Calculated properties

PBE0@PBE run on ordered Sn0.5Ge0.5Se0.5Te0.5 (space group R3m, #160), +0.5% equibiaxial strain in (11-20) finished: calculated band gap = 1.1 eV
PBEsol run on Mo6W (space group Fmmm, #69), +0.75% equibiaxial strain in (001) finished: calculated band gap = 0.0 eV
rSCAN run on LaLuO3 (space group P3m1) finished: calculated band gap = 4.5 eV [experiment: LaLuO3 (perovskite, Pnma): optical gap = 5.6 eV]
HSE06 run on MoTe2 (molybdenum ditelluride), two-dimensional crystal finished: calculated band gap = 1.8 eV
GW (G0W0@LDA) run on Cu2O (space group Pn-3m), -1.5% uniaxial strain along [111] finished: calculated band gap = 1.4 eV [experiment: unstrained Cu2O (Pn-3m): band gap = 2.17 eV (0 K, direct)]
r2SCAN+D3(BJ) run on AlB5N6 (space group Amm2) finished: calculated band gap = 2.9 eV
HSE06 run on ordered KCl0.8I0.2 (space group R-3m, #166), under an applied pressure of 4 GPa finished: calculated band gap = 5.1 eV
PBE run on ordered Ga0.8Al0.2As0.6Sb0.4 (space group Cm, #8) (remark: doubtful: the gap is so narrow that the bands may be crossed or inverted) finished: calculated band gap = 0.0 eV
SCAN run on WC (tungsten carbide) (space group P63mc, #186), same cell size and shape as WN finished: calculated band gap = 0.0 eV [experiment: unstrained WC (P-6m2): band gap = 0 eV (a metal, no gap)]
SCAN run on Mg3SSe2 (space group Imm2, #44) finished: calculated band gap = 3.4 eV
PBE+D3(BJ) run on ordered InSe0.5S0.5 (space group P-6m2, #187), P-6m2 ordered phase, 33% dissimilar pairs finished: calculated band gap = 0.4 eV
LDA run on SrMn2P2 (space group P-3m1) finished: calculated band gap = 0.0 eV
MS2 run on CSi2 (space group P3m1, #156) finished: calculated band gap = 0.0 eV
GLLB-SC run on mixed-valence perovskite AuCl3Cs, uniaxial strain ε = +2.4% along [001] finished: calculated band gap = 1.0 eV
PBEsol run on Ti2CrN3 (space group Immm) finished: calculated band gap = 0.0 eV
PBEsol+D3(BJ) run on KMgSb (space group P4/nmm, #129) finished: calculated band gap = 1.4 eV
HSE06 run on SnSSe (space group Cc) finished: calculated band gap = 2.0 eV [experiment: SnSSe (alloy, P-3m1): band gap = 1.59 eV (nanostructure, diffuse reflectance)]
GW (G0W0@PBE) run on cubic cadmium telluride finished: calculated band gap = 1.5 eV [experiment: band gap = 1.45 eV (298 K)]
LDA+SOC run on B1 germanium carbide finished: calculated band gap = 0.0 eV
optB88-vdW run on GaNbS4 (space group R-3m, #166) finished: calculated band gap = 0.0 eV
HSE06@PBE run on C2HfSi (space group P3m1, #156) finished: calculated band gap = 1.9 eV
PBE0@PBE run on NaSb2Te4Tl (space group C2/m, #12) finished: calculated band gap = 1.3 eV
HSE06@PBE run on CdPbSe2 (space group R3m, #160) finished: calculated band gap = 1.5 eV
LDA run on CoH3Sn (space group Cmcm, #63), under an applied pressure of 4 GPa finished: calculated band gap = 0.0 eV
PBEsol0 run on In4SbAs3 (space group P3m1), +0.8% biaxial strain in the (0001) plane finished: calculated band gap = 0.7 eV
r²SCAN run on BiPSiZn (space group R3m, #160), under an applied pressure of 2 GPa finished: calculated band gap = 0.0 eV
r2SCAN+rVV10 run on Al2AuPd (space group Fm-3m, #225), same cell size and shape as Li2PdAu finished: calculated band gap = 0.0 eV
r²SCAN run on BiF4Rb (space group R-3m, #166), same cell size and shape as KBiF4 finished: calculated band gap = 5.2 eV
r²SCAN run on TaSe2 (tantalum diselenide) (space group P63/mmc, #194) finished: calculated band gap = 0.0 eV [experiment: band gap = 0 eV (a metal, no gap)]
PBE run on BaCa2PAs (space group P4mm), +1.6% biaxial strain in the (100) plane, other dimensions held finished: calculated band gap = 1.6 eV
r²SCAN run on C2SiTi (space group P3m1, #156), same cell size and shape as TaSiC2 finished: calculated band gap = 0.0 eV
PBEsol run on Hg3PO4I (space group P213) finished: calculated band gap = 1.8 eV